MN15-L predicts that WHf$_3$ (No. 71) has a density of states within about 0.2 eV of the Fermi energy of 0.902 states/eV per atom and a mean carrier speed at the Fermi energy of 3.786 10⁵ m/s.
hybrid DFT (HSE06) predicts that SnS2 (Fd-3m) (+2.4% shear strain between [001] and [110]) has an effective mass of electrons of 0.41 mₑ.
hybrid DFT (HSE06) predicts that ZnCuS$_2$O$_8$ (No. 12) (+2.25% equibiaxial strain in (001)) has a distance from O to its farthest first-shell neighbor of 1.487 angstrom and an out-of-plane strain ε$_⊥$ for the (001) orientation of -1.588 %.
MACE-MPA-0 (machine-learned potential) gives PbSnSr$_2$O$_6$ (No. 12) an E$_f$ of -2.12 eV per atom.
DFT (r2SCAN) predicts that W$_2$ZrNbC$_4$ (No. 10) has an average volume per atom of 11.1 A^3/atom.
optB86b-vdW gives Mg$_3$Co$_2$Y (No. 191) a net magnetic moment μ of 0.21 μ_B/atom.
hybrid DFT (HSE06) gives β-Mn2V2O7 (C2/m) (-2.4% biaxial strain in the (001) plane, other dimensions held) a largest local spin magnetic moment μ$_{spin}$ of 4.313 μB, a strain energy of 9.397 meV/atom and a mean in-plane stress (negative in compression) of -5.181 GPa. Experiment gives unstrained Mn2V2O7 (alpha, triclinic, P-1) an ordered moment of 5.19 μB (single crystal, for Mn, 4 K, single-crystal neutron diffraction refinement).
v2-sregTM predicts that carbon diselenide (No. 136) has an effective mass of electrons of 1.29 mₑ.